Calculations on cubic perovskite CsCdF3 (Pm-3m) (-2.4% biaxial strain in the (001) plane, other dimensions held) with LDA yield a computed lowest direct band-gap energy E_dir of 4.813 eV. Calculations on InGa3N4 (P3m1) (-2.4% uniaxial strain along [0001]) with HSE06@PBE yield a computed lowest direct band-gap energy E_dir of 1.610 eV. Experimentally, In0.25Ga0.75N (alloy, wurtzite, P63mc) has a band gap of 2.71 eV (film, spectroscopic ellipsometry). With HSE06@PBE, we obtain for rhombohedral ordered In0.5Ga0.5AlO3 (R3, No. 146) a computed lowest direct band-gap energy E_dir of 4.798 eV. With r²SCAN, we obtain for Al3As2Sb (I-4m2) a computed lowest direct band-gap energy E_dir of 1.597 eV. With MS2, we obtain for Mg4HfTiS8 (P2221) a computed lowest direct band-gap energy E_dir of 1.419 eV. Calculations on trigonal Ge2As2Te5 (P-3m1, No. 164) (pressure: 3 GPa) with rev-vdW-DF2 (remark: doubtful: the gap is so narrow that the bands may be crossed or inverted) yield a computed lowest direct band-gap energy E_dir of 0.036 eV. With GGA-PBE, we obtain for antifluorite potassium hexachlorostannate (biaxial ε_∥ = +0.75%, (001) plane) a computed lowest direct band-gap energy E_dir of 2.447 eV. Calculations on orthorhombic ordered Ge0.125Si0.875 (Pmm2, No. 25) with r²SCAN yield a computed lowest direct band-gap energy E_dir of 0.877 eV. Calculations on a sheet of VReS4 (under an in-plane biaxial strain of -2%) with AM05 yield a computed lowest direct band-gap energy E_dir of 1.597 eV. With PBE0, we obtain for YNbO4 (P-4m2) a computed lowest direct band-gap energy E_dir of 4.188 eV. Experiment gives YNbO4 (monoclinic fergusonite, C2/c) a band gap of 4.55 eV (powder, UV-vis diffuse reflectance). With LDA, we obtain for cubic PTO (PbTiO3) (Pm-3m, No. 221) (cell parameters taken from PbHfO3) a computed lowest direct band-gap energy E_dir of 1.674 eV. With GW (G0W0@PBE), we obtain for fluorite TiO2 (Fm-3m) a computed lowest direct band-gap energy E_dir of 2.803 eV. In the lab, TiO2 (anatase, I41/amd) shows a smallest direct gap of 3.5 eV. Calculations on InGa3Te4 (P3m1) (+0.5% uniaxial strain along [1-100]) with HSE06@PBE yield a computed lowest direct band-gap energy E_dir of 0.748 eV. Calculations on Hf2ZrSe6 (P-3m1) (+1.6% biaxial strain in the (0001) plane) with GW (G0W0@PBEsol) yield a computed lowest direct band-gap energy E_dir of 1.683 eV. With r2SCAN+rVV10, we obtain for orthorhombic CuAlF4 (Cmmm, No. 65) a computed lowest direct band-gap energy E_dir of 0.897 eV. Calculations on monoclinic Sr2PtSeO6 (C2/m, No. 12) (cell parameters taken from Sr2PtTeO6) with HSE06@PBE yield a computed lowest direct band-gap energy E_dir of 3.697 eV. Calculations on trigonal ordered In0.5Ga0.5P0.5As0.5 (P3m1, No. 156) (-1% axial strain in the [0001] direction) with HSE06@PBE yield a computed lowest direct band-gap energy E_dir of 0.777 eV. Calculations on Cd3S2Se (P3m1) with HSE06@PBE yield a computed lowest direct band-gap energy E_dir of 1.472 eV. Calculations on cubic TiGe (F-43m, No. 216) with HSE03 yield a computed lowest direct band-gap energy E_dir of 0.570 eV. With HSE06@PBE, we obtain for monoclinic HfSi7C8 (Pm, No. 6) a computed lowest direct band-gap energy E_dir of 2.850 eV. Calculations on orthorhombic In3Al3AsSb5 (Pmm2, No. 25) (biaxial ε_∥ = +2%, (001) plane) with HSE06@PBE yield a computed lowest direct band-gap energy E_dir of 0.876 eV. With LDA, we obtain for tetragonal Ca2ScVO6 (I4/m, No. 87) (biaxial ε_∥ = -1%, (001) plane) a computed lowest direct band-gap energy E_dir of 1.768 eV. With r²SCAN, we obtain for Mg4As2Te (P-6m2) a computed lowest direct band-gap energy E_dir of 1.374 eV. Calculations on trigonal ordered ZnSe0.5Te0.5 (P3m1, No. 156) (biaxial ε_∥ = +2%, (10-10) plane) with HSE06@PBE yield a computed lowest direct band-gap energy E_dir of 1.006 eV. In the lab, unstrained ZnSe0.5Te0.5 (alloy, F-43m) shows a band gap of 2.3 eV. Calculations on triclinic ordered BeI1.25Br0.75 (P1, No. 1) (-1.5% equibiaxial strain in (001), other strain components zero) with HSE06@PBE yield a computed lowest direct band-gap energy E_dir of 5.280 eV. Calculations on cubic calcium hafnate with HSE yield a computed lowest direct band-gap energy E_dir of 5.720 eV. Calculations on orthorhombic CaTiO3 (Pnma) (-1% uniaxial strain along [001]) with r2SCAN0 yield a computed lowest direct band-gap energy E_dir of 4.975 eV. As measured, unstrained CaTiO3 (orthorhombic perovskite, Pnma) has a smallest direct gap of 3.5 eV (Gamma-Gamma, approximate). Calculations on ScAlN2 (P3m1) (+1.5% uniaxial strain along [0001]) with HSE yield a computed lowest direct band-gap energy E_dir of 4.404 eV. With GGA-PBE, we obtain for monoclinic ordered Ga1.5Al0.5O3 (Cm, No. 8) a computed lowest direct band-gap energy E_dir of 2.752 eV. In experiments on Ga1.5Al0.5O3 (alloy, monoclinic beta, C2/m), the band gap is 5.15 eV (film, XPS energy loss onset). Calculations on tetragonal NaLaZr2O6 (I-42m, No. 121) (biaxial ε_∥ = +2%, (001) plane) with PBE0@PBE yield a computed lowest direct band-gap energy E_dir of 6.248 eV. With HSE06@PBE, we obtain for orthorhombic CsAsCl4 (Cmmm, No. 65) a computed lowest direct band-gap energy E_dir of 3.137 eV. With GGA-PBEsol, we obtain for tetragonal iron(II) fluoride (FeF2) (P4_2/mnm, No. 136) a computed lowest direct band-gap energy E_dir of 0.229 eV.